Computed values

Task: estimate the DFT-HSE06 result for B$_5$P$_2$AsSb$_2$ in No. 160 (remark: doubtful: it includes the strain energy of another functional's geometry).
Answer: enthalpy of formation 0.05 eV/atom

Task: estimate the DFT-r2SCAN result for CaCo3SiGe3O12 in R-3.
Answer: enthalpy of formation -1.87 eV/atom

Task: estimate the AM05 result for Rh$_2$CrS$_4$ in No. 227 (remark: doubtful: it includes the strain energy of another functional's geometry).
Answer: enthalpy of formation -0.38 eV/atom

Task: estimate the MACE-MPA-0 (machine-learned potential) result for IrGe in No. 62.
Answer: enthalpy of formation -0.33 eV/atom
When it is measured, the formation enthalpy is -66.21 kJ/mol (direct synthesis calorimetry).

Q: What does DFT-PBEsol give for In$_2$Ir$_2$Fe$_2$TiZr in No. 115?
A: The enthalpy of formation is -0.38 eV/atom.

Task: estimate the WC result for Al$_3$ZnNiPtZr$_3$ in No. 174 (remark: doubtful: it includes the strain energy of another functional's geometry).
Answer: enthalpy of formation -0.74 eV/atom

Task: estimate the optB88-vdW result for Co3CuIn2 in P3m1 (remark: doubtful: it includes the strain energy of another functional's geometry).
Answer: enthalpy of formation 0.46 eV/atom

Q: What does PET-OMat-S (machine-learned potential) give for Al$_5$Co$_4$Mo in No. 123?
A: The enthalpy of formation is -0.50 eV/atom.

Q: What does DFT-r2SCAN give for cobalt monoboride (CoB) in No. 141?
A: The enthalpy of formation is -0.26 eV/atom.

Task: estimate the DFT-r2SCAN result for TaHfCN in No. 156.
Answer: enthalpy of formation -0.83 eV/atom

Task: estimate the DFT-r2SCAN result for V$_2$NbZrGe$_2$ in No. 99.
Answer: enthalpy of formation -0.64 eV/atom

Task: estimate the DFT-PBEsol result for Y$_2$LaO$_4$ in No. 63.
Answer: enthalpy of formation -3.37 eV/atom

Task: estimate the SevenNet-0 (machine-learned potential) result for CdAu$_2$SiSe$_4$ in No. 121.
Answer: enthalpy of formation -0.27 eV/atom

Q: What does DFT-r2SCAN give for BiYCs$_2$S$_4$ in No. 10?
A: The enthalpy of formation is -1.53 eV/atom.

Task: estimate the DFT-HSE06 result for Hg$_4$MgS$_3$Se$_2$ in No. 160.
Answer: enthalpy of formation -0.52 eV/atom

Q: What does DFT-r2SCAN give for Ni$_2$LaMgAs$_2$ in No. 164?
A: The enthalpy of formation is -0.87 eV/atom.